Relaxed structures from a DFT study of cubic SrTiO3 (Pm-3m) with Ge on 6.25% of the Ti sites (1.0×10²¹ cm⁻³); periodic array of neutral dopants, at the undoped r2SCAN lattice

They can include metastable forms, forms that only their symmetry keeps from distorting, and reference structures, such as a clean host or a free molecule. Many lattices were held, and may come from another functional.

A doped cell (1 Ge, 48 O, 16 Sr and 15 Ti atoms), relaxed in r2SCAN on the undoped crystal's lattice:
80
Lattice="0 7.8133 7.8133 7.8133 0 7.8133 7.8133 7.8133 0" pbc="T T T"
Sr 0.005 0.007 0.007
O 1.959 1.948 0.045
Sr 3.901 3.901 0.006
O 1.956 3.863 1.949
O 1.955 0.044 1.96
O 0.044 1.954 1.951
Ge 1.953 1.954 1.954
O 3.866 1.954 1.958
O 5.86 3.905 1.962
O 3.907 5.853 1.954
Ti 5.859 5.86 1.953
O 7.818 5.865 1.96
O 5.867 7.815 1.951
Sr 3.901 0.006 3.902
O 1.951 1.96 3.864
Sr 0.005 3.901 3.9
Sr 3.901 3.901 3.901
O 1.957 5.849 3.907
O 5.859 5.866 3.908
Sr 7.819 7.821 3.9
O 5.87 9.762 3.908
O 3.907 1.954 5.85
Ti 9.766 9.767 5.84
Ti 5.859 1.953 5.859
O 7.817 1.953 5.87
O 5.861 3.906 5.855
O 9.767 3.905 5.872
O 0.003 5.864 5.86
Ti 1.953 5.861 5.86
O 3.907 5.861 5.866
Ti 5.86 5.86 5.859
O 7.817 5.86 5.86
Ti 9.767 5.86 5.859
O 11.721 5.857 5.865
O 1.958 7.816 5.859
O 5.861 7.815 5.869
O 9.77 7.815 5.851
O 13.673 7.815 5.868
O 3.907 9.77 5.864
Ti 5.86 9.767 5.859
O 7.818 9.765 5.862
O 5.867 11.72 5.857
O 9.767 11.718 5.866
O 5.86 1.96 7.817
Sr 7.819 3.9 7.82
O 1.952 5.871 7.817
O 5.865 5.854 7.817
O 9.767 5.863 7.817
Sr 3.902 7.819 7.819
Sr 7.815 7.815 7.815
Sr 11.717 7.815 7.815
O 5.855 9.773 7.817
O 9.776 9.759 7.807
Sr 7.815 11.719 7.814
Sr 11.717 11.719 7.815
O 5.866 13.668 7.817
Ti 9.766 5.84 9.766
O 3.907 5.867 9.766
Ti 5.86 5.86 9.765
O 7.818 5.856 9.771
O 5.861 7.817 9.762
O 9.771 7.805 9.775
Ti 5.839 9.767 9.766
O 7.81 9.767 9.762
Ti 9.764 9.767 9.766
O 11.732 9.767 9.773
Ti 13.69 9.767 9.766
O 9.772 11.728 9.761
O 13.679 11.719 9.775
Ti 9.766 13.694 9.766
O 5.86 5.868 11.721
Sr 7.815 7.815 11.718
Sr 11.717 7.815 11.718
O 5.865 9.761 11.719
O 9.766 9.774 11.73
Sr 7.815 11.719 11.718
Sr 11.717 11.719 11.718
O 9.773 13.671 11.72
Ti 9.766 9.767 13.694
Ti 13.674 13.674 13.672
